monoclinic La2Bi4O9 [C2, No. 5] was studied in r²SCAN, where its cell volume per atom equals 16.9 Å³ per atom. triclinic Ag2CdSnTe3S [P1, No. 1] was studied in r²SCAN, where its cell volume per atom equals 31.4 Å³ per atom. Within r2SCAN+rVV10, monoclinic Pd2AsSe [P21/c, No. 14] is found to have a cell volume per atom of 17.9 Å³ per atom. tetragonal Cd4Te3S [P-4m2, No. 115] was studied in r2SCAN+rVV10, where its cell volume per atom equals 31.9 Å³ per atom. Within r²SCAN, monoclinic Mg2Si2AsP3 [C2, No. 5] is found to have a cell volume per atom of 21.4 Å³ per atom. hexagonal Sc3IrAl3Si2 [P-62m, No. 189] was studied in r²SCAN, where its cell volume per atom equals 17.1 Å³ per atom. BiRhTe [P213] was studied in HSEsol, where its cell volume per atom equals 22.5 Å³ per atom. Within r2SCAN+rVV10, trigonal Ta2VSe6 [P-31m, No. 162] is found to have a cell volume per atom of 22.2 Å³ per atom. cubic CoMnTe [F-43m, No. 216] was studied in r²SCAN, where its cell volume per atom equals 16.6 Å³ per atom. Within r²SCAN, orthorhombic Sc2SnSb [Cmcm, No. 63] is found to have a cell volume per atom of 24.7 Å³ per atom. trigonal HfTaN [P3m1, No. 156] was studied in r²SCAN, where its cell volume per atom equals 14.2 Å³ per atom. Within HSE06+D3, rhombohedral molybdenum ditelluride [R3m, No. 160] is found to have a cell volume per atom of 23.1 Å³ per atom. Experiment gives MoTe2 (P63/mmc) a volume of 24.96 Å³/atom (diffraction). tetragonal PrNi2Sn2 [I4/mmm, No. 139] was studied in r²SCAN, where its cell volume per atom equals 20.4 Å³ per atom. Within r²SCAN, tetragonal Mn2FeAl3 [P4/mmm, No. 123] is found to have a cell volume per atom of 13.3 Å³ per atom. monoclinic CuGaTeS [Cc, No. 9] was studied in HSEsol, where its cell volume per atom equals 22.1 Å³ per atom. orthorhombic C8N2F4 [P212121, No. 19] was studied in r2SCAN+rVV10, where its cell volume per atom equals 12.5 Å³ per atom. Experimentally, it has a volume of 13.27 Å³/atom (100 K, diffraction). orthorhombic Ca5Sn2As6 [Pbam, No. 55] was studied in r2SCAN+rVV10, where its cell volume per atom equals 25.4 Å³ per atom. cubic Co2MnGe [Fm-3m, No. 225] was studied in r²SCAN, where its cell volume per atom equals 11.5 Å³ per atom. monoclinic PrSeBr [P21/c, No. 14] was studied in r2SCAN+rVV10, where its cell volume per atom equals 31.1 Å³ per atom. Within r²SCAN, rhombohedral FeGa [R-3m, No. 166] is found to have a cell volume per atom of 13.3 Å³ per atom. Experiment gives FeGa (R-3m) a volume of 13.33 Å³/atom (diffraction). Within r²SCAN, monoclinic ScZr4N5 [C2/m, No. 12] is found to have a cell volume per atom of 11.9 Å³ per atom. orthorhombic K2SnTe2 [Cmc21, No. 36] was studied in r2SCAN+rVV10, where its cell volume per atom equals 38.0 Å³ per atom. TlHgO [C2/m] was studied in HSE, where its cell volume per atom equals 26.3 Å³ per atom. monoclinic CaHf4O9 [C2/m, No. 12] was studied in r²SCAN, where its cell volume per atom equals 12.2 Å³ per atom. hexagonal SmAg2Zn3 [P6/mmm, No. 191] was studied in r²SCAN, where its cell volume per atom equals 18.3 Å³ per atom. monoclinic BiScO4 [P2/c, No. 13] (spin-unpolarized) was studied in HSE, where its cell volume per atom equals 12.5 Å³ per atom. NaMn2Cl6 [C2/m] was studied in r²SCAN, where its cell volume per atom equals 23.6 Å³ per atom. Mg2GeSiN4 [Pmn21] was studied in r2SCAN+rVV10, where its cell volume per atom equals 11.1 Å³ per atom. Within r²SCAN, hexagonal Sc2SeS [P63/mmc, No. 194] is found to have a cell volume per atom of 18.9 Å³ per atom. Within r²SCAN, tetragonal Sc3MgAg4 [P4/mmm, No. 123] is found to have a cell volume per atom of 19.5 Å³ per atom. Within r²SCAN, orthorhombic Ti4SiC2 [Cmcm, No. 63] is found to have a cell volume per atom of 12.7 Å³ per atom. Within r2SCAN+rVV10, orthorhombic Sc3BO6 [Cmc21, No. 36] is found to have a cell volume per atom of 10.0 Å³ per atom.